Computed values

crystal; symmetry; system; observed; theory; volume [Å^3/atom]
Cs2TeCl3I3; #160; -; -; PBEsol; 39.0
Cd3MgS2Se2; #38; -; -; SevenNet-0 (machine-learned potential); 27.3
GaSbP6; R3m; +1% biaxial strain in the (0001) plane; -; PET-OMAD-S (machine-learned potential); 18.9
sigma-Ta2Al; P42/mnm; +0.5% uniaxial strain along [110]; -; EAM (force field); 18.2
LuScSe3; #167; -; -; PBEsol; 26.4
CoIrSi4; #166; at 2 GPa; -; r²SCAN; 13.7
NiFeMn2; #123; (100)-plane biaxial strain: +1.5%; -; PET-MAD-S 1.6 (machine-learned potential); 10.4
ordered PbS0.25Se0.75; #47; -; -; PBE; 29.3
perovskite-type rubidium niobate; #38; -; volume 13.63 Å³/atom (300 K, diffraction); SevenNet-l3i5 (machine-learned potential); 14.5
Cu2CdMgO4; #156; -; -; SevenNet-0 (machine-learned potential); 12.6
27R-carborundum; -; (0001)-plane biaxial strain: -0.5%; unstrained SiC (27-layer polytype, R3m): volume 10.34 Å³/atom (diffraction); PBEsol; 10.3
lonsdaleite elemental silicon; -; -; Si (Fd-3m): volume 20.02 Å³/atom (298 K, diffraction); LDA; 19.8
TiGeO4; #115; at 8 GPa; -; PBE; 9.6
InB2AlN4; #156; -; -; MACE-MPA-0 (machine-learned potential); 9.3
AlGaIn2N4; #156; -; -; GFN1-xTB (tight binding); 15.0
Ti2HfC3; #164; -; -; PBE; 11.0
TaBiBa2O6; #87; -; -; LDA; 15.1
PtCo2Fe3; #164; -; -; PBEsol; 12.0
ordered In0.5Ga0.5As; #156; -; -; PBE; 26.7
ordered Ga0.5Al0.5N; #160; R3m-ordered, unlike-pair fraction 25%; -; PBE; 11.2
ZnPdPtCo; #25; (100)-plane biaxial strain: -1%; -; SevenNet-l3i5 (machine-learned potential); 14.1
Mo3VP4; #25; +3% axial strain in the [001] direction; -; PET-MAD-S 1.6 (machine-learned potential); 14.4
CuMn2SSe2; #156; -; -; PBEsol; 16.5
W4GaAlC2; P-6m2; -0.5% uniaxial strain along [0001]; -; CHGNet 0.3.0 (machine-learned potential); 13.4
VW4Si10; I4/mmm; +1% biaxial strain in the (100) plane; -; PET-OMAD-S (machine-learned potential); 13.4
Pb2TiSnO6; Pmm2; -; -; PBE; 13.8
ordered Zr0.25Ti0.75N; #12; -1.5% axial strain in the [001] direction; -; PET-MAD-S 1.6 (machine-learned potential); 10.2
GeSi3C4; P3m1; +1.5% uniaxial strain along [0001]; -; GFN1-xTB (tight binding); 11.7
La2Si2O7; P21/m; -; La2Si2O7 (P-1): volume 13.17 Å³/atom (diffraction); PBEsol; 14.6
HAlO2; Pmn21; -; volume 7.05 Å³/atom (diffraction); PET-MAD-S 1.6 (machine-learned potential); 7.1
HfAl2BaO6; #123; -; -; PBEsol; 10.3
Al2NP; #156; -; -; r²SCAN+D3(BJ); 13.6